DFT results

We ran BEEF-vdW on a substitutional Co impurity at the Zn site in Hf<sub>4</sub>ZnGaN<sub>2</sub> (P-6m2, no. 187) (substituted fraction x = 1/4) (remark: doubtful) and found that its substitution energy is 0.8 eV. When ScCo<sub>4</sub>Sb<sub>2</sub> (P4<sub>2</sub>/mnm, no. 136) is calculated with DFT-LDA, the density of states within about 0.4 eV of the Fermi level is 1.331 states/eV per atom, the spin polarisation near the Fermi level is -33.65 % and the largest spin moment on one atom is 0.857 μB. When the (001) surface of NbRh (P2/m) (11.3 Å film) is calculated with r2SCAN meta-GGA, the surface energy is 2.2 J/m2. When LaFe2PN (Cmcm) is calculated with MACE-MPA-0 (machine-learned potential), the bulk modulus is 117 GPa. We ran DFT (PBEsol) on Ga substituting for B in MgRh2PtB (P4/mmm) (1 in 8) and found that its density of states within about 0.4 eV of the Fermi level is 0.655 states/eV per atom. We ran MVS on a neutral W monovacancy (site 1 of 3) in W<sub>3</sub>VS<sub>4</sub>Se<sub>4</sub> (Cm, no. 8) (24-atom supercell) and found that its density of states within about 0.4 eV of the Fermi level is 0.383 states/eV per atom. When U<sub>4</sub>ReOsAl<sub>6</sub> (P-3m1, no. 164) is calculated with DFT (PBEsol), the volume is 18 Å³/atom. When a (010)-oriented Cs<sub>2</sub>Tl<sub>3</sub>Cl<sub>5</sub> surface (C2/m, no. 12) (slab thickness = 9.1 Å) is calculated with r2SCAN meta-GGA, the surface energy is 0.1 J/m2. We ran r2SCAN meta-GGA on a substitutional Li impurity at the Ag site in Pt<sub>6</sub>AgIn (P4/mmm, no. 123) (substituted fraction x = 1/4) and found that its lattice constant a is 3.991 Å, its lattice constant c is 7.916 Å, its mean distance from the doped site to its 12 nearest neighbours is 2.767 Å and its change in volume per atom is -0.938 %. When La substituting for Y in YPd5Te (P4/mmm) (1 in 4) is calculated with SCAN+rVV10 (remark: doubtful: it includes the strain energy of another functional's geometry), the substitution energy is 0.6 eV. When a substitutional Ge impurity at the Ga site in Sc<sub>4</sub>RuCu<sub>2</sub>Ga (R-3m, no. 166) (substituted fraction x = 1/4) is calculated with BEEF-vdW, the substitution energy is -0.4 eV. We ran DFT (PBEsol) on a substitutional N impurity at the S site in Mn<sub>2</sub>GeS<sub>4</sub> (I4<sub>1</sub>/amd, no. 141) (substituted fraction x = 1/16) and found that its density of states within about 0.4 eV of the Fermi level is 0.656 states/eV per atom, its spin polarisation near the Fermi level is -41.01 %, its net spin moment of the cell is 15.72 μB and its largest spin moment on one atom is 2.096 μB. Experiment gives MgBi2O6 (P42/mnm) a band gap of 1.8 eV (powder, optical band gap). We ran HSE06 hybrid DFT on MgBi<sub>2</sub>O<sub>6</sub> (P4<sub>2</sub>/mnm, no. 136) and found that its calculated widest gap near the Fermi level is 1.707 eV and its calculated gap between filled and empty levels is 1.213 eV. When the (100) surface of Y2Au2Bi (P4/mbm) (3.9 Å film) is calculated with MS-PBEl (remark: doubtful: it includes the strain energy of another functional's geometry), the surface energy is 1.0 J/m2. When a neutral Cd monovacancy in CdMnBr<sub>4</sub> (R-3m, no. 166) (24-atom supercell) is calculated with r2SCAN+rVV10, the mean outward shift of the defect site's first shell of neighbours is 0.005 Å and the largest shift of a host atom is 0.043 Å. We ran MACE-MPA-0 (machine-learned potential) on NbVW<sub>2</sub>Ti<sub>4</sub>C<sub>8</sub> (C2/m, no. 12) and found that its shear modulus (Hill average) is 185.4 GPa, its Young's modulus (Hill average) is 462.9 GPa, its highest zone-centre vibration of the computed cell is 720.7 cm⁻¹, its energy of mixing from NbWTi2C4 and VWTi2C4 in the R-3m structure is -0.707 meV/atom, its Poisson's ratio (Hill average) is 0.249 and its longitudinal speed of sound in a polycrystal is 8.248 km/s.